Simulation summary

Q: What does HSE06+D3 give for Ti2Ag intermetallic in I4/mmm?
A: The volume per atom is 16.1 A^3/atom.

When PbTe (Fm-3m) is measured, the volume is 29.18 Å³/atom (diffraction).
Task: estimate the PBE result for rock-salt PbTe in Fm-3m.
Answer: volume per atom 35.4 A^3/atom